{"formula": "ordered Ba₀.₇₅Sr₀.₂₅ZrO₃", "sg": "Im3̄m", "xc": "rigid-ion Morse (force field)", "Hill shear modulus [GPa]": 102.3, "Hill-averaged Young's modulus [GPa]": 258.2, "Γ-point frequency of the computational cell's topmost phonon branch [cm⁻¹]": 884.2, "Poisson's ratio from the Hill-averaged bulk and shear moduli": 0.262, "aggregate compressional wave velocity VP [km s⁻¹]": 7.282, "transverse wave speed cT in a polycrystalline solid [km s⁻¹]": 4.138}
{"formula": "ordered W₀.₅Mo₀.₅Se₂", "sg": "Cm", "case": "2D sheet, 1 layer", "xc": "PBE+D3(BJ)", "cleaving energy [J m⁻²]": 0.57}
{"formula": "PdNiSi₂", "sg": "P2₁/m", "xc": "DFT (PBEsol)", "a-axis length [Å]": 5.352, "lattice parameter b [Å]": 3.389, "lattice parameter c [Å]": 5.837, "density ρ [g/cc]": 6.942, "avg. NN distance rNN [Å]": 2.327, "β (conventional cell) [°]": 90.44}
{"formula": "3R-WS2", "sg": "R3m", "case": "sheet, 2 layers", "xc": "PBE0@PBE", "calculated lowest direct bandgap [eV]": 3.026, "measured": "bulk WS2 (3R, R3m): smallest direct gap = 2.06 eV (77 K, A exciton transition energy, exciton binding not added)"}
{"formula": "NbSiC₂", "sg": "P3m1", "case": "neutral Nb vacancy (site 1 of 3), 48-atom cell", "xc": "DFT-LDA", "density of states within about 0.4 eV of the Fermi energy [states/eV per atom]": 0.366}
{"formula": "phi-AgIn₂", "sg": "I4/mcm", "xc": "WC", "remark": "doubtful", "density of states within about 0.4 eV of the Fermi energy [states/eV per atom]": 0.402}
{"formula": "ordered InSe₀.₅S₀.₅", "sg": "P3m1", "case": "2D sheet, 1 layer", "xc": "r2SCAN+D3(BJ)", "remark": "doubtful", "conduction band minimum below the vacuum level [eV]": 4.44}
{"formula": "ReSb₄", "sg": "P1̄", "xc": "DFT (r2SCAN)", "density of states within about 0.4 eV of the Fermi energy [states/eV per atom]": 0.290}
{"formula": "MnFe6", "sg": "C2/m", "case": "(001) surface, 11.3 Å film", "xc": "DFT (PBE)", "remark": "doubtful", "net magnetization [μ_B/atom]": 1.33}
{"formula": "ordered ZrSn₀.₅Ge₀.₅O₄", "sg": "I4̄2m", "xc": "PBEsol0", "calculated band gap Eg [eV]": 4.44}
{"formula": "halite (table salt)", "case": "(110) slab, 5.9 Å film", "xc": "DFT (PBEsol)", "calculated band gap Eg [eV]": 4.10, "measured": "bulk NaCl (cubic, Fm-3m): band gap = 8.8 eV"}
{"formula": "ilmenite-type MnNiO3", "sg": "R-3", "case": "(0001) surface, 9.1 Å film", "xc": "DFT (PBE)", "remark": "not the ground state; doubtful", "surface energy σ [J m⁻²]": 0.26}
{"formula": "CaZrO3", "sg": "P3m1", "case": "(11-20) surface, 3.5 Å film", "xc": "HSE06@PBE", "conduction band minimum below the vacuum level [eV]": 1.48}
{"formula": "ordered PbGe₀.₅Si₁.₅C₃", "sg": "P31m", "xc": "MACE-MPA-0 (machine-learned potential)", "average volume per atom [Å3/atom]": 13.7}
{"formula": "ordered Ba₀.₅Sr₀.₅Zr₀.₅Ti₀.₅O₃", "sg": "Pmm2", "xc": "DFT (PBEsol)", "Debye temperature from elastic wave velocities [K]": 540.5}
{"formula": "GeSi₅ (100)", "sg": "I4̄m2", "case": "5.9 Å film, hydrogen-capped", "xc": "DFT (PBE)", "conduction band minimum below the vacuum level [eV]": 3.35}
{"formula": "ordered Hf₀.₅Zr₀.₅N (112̄0)", "sg": "P6̄m2", "case": "7.9 Å film", "xc": "SevenNet-l3i5 (machine-learned potential)", "surface energy σ [J m⁻²]": 1.98}
{"formula": "2H-tungsten telluride", "case": "2D sheet, 3 layers", "xc": "rev-vdW-DF2", "conduction band minimum below the vacuum level [eV]": 3.92}
{"formula": "ordered In₀.₅Al₀.₅As₀.₅Sb₀.₅", "sg": "R3m", "case": "neutral antisite Al on the In sublattice, 28-atom cell, from the pure elements", "xc": "DFT (r2SCAN)", "remark": "doubtful: it includes the strain energy of another functional's geometry", "E_form [eV]": -0.06}
{"formula": "CoMoS₂Se₂", "sg": "Cm", "xc": "DFT (PBE)", "remark": "doubtful: it includes the strain energy of another functional's geometry", "heat of formation [eV/atom]": -0.37}
{"formula": "Si4GeC3", "sg": "P-43m", "case": "H substituting for C, 8.33% H", "xc": "DFT (PBEsol)", "density of states within about 0.4 eV of the Fermi energy [states/eV per atom]": 0.070}
{"formula": "Ge₂SiC", "sg": "P4̄m2", "case": "substitutional Sb on the Si site, 1 in 8", "xc": "DFT (PBEsol)", "substitution energy E_sub [eV]": 1.12}
{"formula": "ordered Mg₀.₇₅Zn₀.₂₅O (110)", "sg": "P4/mmm", "case": "4.2 Å film", "xc": "rigid-ion Morse (force field)", "surface energy σ [J m⁻²]": 1.07}
{"formula": "ordered Cd₀.₂₅Zn₀.₇₅Se", "sg": "P4̄3m", "xc": "WC", "calculated band gap Eg [eV]": 0.75, "measured": "Cd0.25Zn0.75Se (alloy, F-43m): band gap = 2.46 eV (film, 15 K, photoluminescence)"}